{"formula": "ordered GaAs0.5Sb0.5", "sg": "P-4m2, No. 115", "case": "+1.5% equibiaxial strain in (001)", "xc": "PBEsol", "remark": "without LO-TO splitting", "maximum zone-center phonon frequency (no LO-TO splitting) [cm-1]": 242}
{"formula": "CaMg5P4", "sg": "P-3m1, No. 164", "case": "+1.6% equibiaxial strain in (0001)", "xc": "r²SCAN", "remark": "without LO-TO splitting", "maximum zone-center phonon frequency (no LO-TO splitting) [cm-1]": 356}
{"formula": "Ag4CaAs2", "sg": "R-3m, No. 166", "xc": "PBEsol", "remark": "without LO-TO splitting", "maximum zone-center phonon frequency (no LO-TO splitting) [cm-1]": 180}
{"formula": "ScTaP2", "sg": "R-3m, No. 166", "xc": "PBEsol", "remark": "without LO-TO splitting", "maximum zone-center phonon frequency (no LO-TO splitting) [cm-1]": 375}
{"formula": "In2AlN3", "sg": "P3m1, No. 156", "case": "at 15 GPa", "xc": "PBEsol", "remark": "without LO-TO splitting", "maximum zone-center phonon frequency (no LO-TO splitting) [cm-1]": 816}
{"formula": "BN", "sg": "F-43m, No. 216", "case": "strained +2.25% in shear between [110] and [001]", "measured": "unstrained BN (zinc blende (cubic), F-43m): highest zone-centre phonon 1056 cm⁻¹ (Raman scattering)", "xc": "AM05", "remark": "without LO-TO splitting", "maximum zone-center phonon frequency (no LO-TO splitting) [cm-1]": 1083}
{"formula": "ordered NaIn0.5Ga0.5H2", "sg": "Amm2, No. 38", "case": "+2.4% [001] uniaxial strain, lateral dimensions fixed", "xc": "PET-OMat-S (machine-learned potential)", "remark": "without LO-TO splitting", "maximum zone-center phonon frequency (no LO-TO splitting) [cm-1]": 1576}
{"formula": "ZrSn2S2Se4", "sg": "C2/m, No. 12", "case": "at 2 GPa", "xc": "rVV10", "remark": "without LO-TO splitting", "maximum zone-center phonon frequency (no LO-TO splitting) [cm-1]": 287}
{"formula": "RuAg4", "sg": "R-3m, No. 166", "case": "lattice parameters set to RuPt4 values", "xc": "PBEsol", "remark": "without LO-TO splitting", "maximum zone-center phonon frequency (no LO-TO splitting) [cm-1]": 249}
{"formula": "SrAlInSnO6", "sg": "R3, No. 146", "case": "+2% biaxial strain parallel to (11-20), zero out-of-plane strain", "xc": "PBEsol", "remark": "without LO-TO splitting", "maximum zone-center phonon frequency (no LO-TO splitting) [cm-1]": 558}
{"formula": "Heusler TiCo2Al", "sg": "Fm-3m, No. 225", "case": "+2.4% equibiaxial strain in (001)", "xc": "SevenNet-0 (machine-learned potential)", "remark": "without LO-TO splitting", "maximum zone-center phonon frequency (no LO-TO splitting) [cm-1]": 243}
{"formula": "NiSi2", "sg": "Fm-3m, No. 225", "case": "-2.25% biaxial strain parallel to (110), zero out-of-plane strain", "xc": "GFN1-xTB (tight binding)", "remark": "without LO-TO splitting", "maximum zone-center phonon frequency (no LO-TO splitting) [cm-1]": 241}
{"formula": "SbBr3", "sg": "P-1, No. 2", "case": "at 4 GPa", "xc": "PBEsol+D3(BJ)", "remark": "without LO-TO splitting", "maximum zone-center phonon frequency (no LO-TO splitting) [cm-1]": 227}
{"formula": "ordered Mg0.75Zn0.25Se0.5Te0.5", "sg": "Amm2, No. 38", "xc": "PET-OMAD-S (machine-learned potential)", "remark": "without LO-TO splitting", "maximum zone-center phonon frequency (no LO-TO splitting) [cm-1]": 292}
{"formula": "Mo2PtCo", "sg": "Pmm2, No. 25", "xc": "HSE06", "remark": "without LO-TO splitting", "maximum zone-center phonon frequency (no LO-TO splitting) [cm-1]": 253}
{"formula": "InAl2GaBAs5", "sg": "Cm", "case": "+2% biaxial strain in the (001) plane", "xc": "PBEsol", "remark": "without LO-TO splitting", "maximum zone-center phonon frequency (no LO-TO splitting) [cm-1]": 580}